{"formula": "Fe5As2Te2", "sg": "P4_2/m", "xc": "r²SCAN", "cell volume per atom [Å³/atom]": 17.9}
{"formula": "Nb2Mo3O14", "sg": "Cm", "case": "(010) surface", "xc": "r2SCAN+rVV10", "ionisation energy I at the semilocal level [eV]": 8.68, "electron affinity (semilocal DFT) [eV]": 6.53}
{"formula": "Na3CuGa4Si8O24", "sg": "P2", "xc": "HSE06", "calculated energy gap [eV]": 3.53}
{"formula": "TiO(SO4) (titanyl sulfate)", "sg": "Pnma", "xc": "HSE06", "cell volume per atom [Å³/atom]": 13.7, "expt.": "volume = 12.95 Å³/atom (298 K, diffraction)"}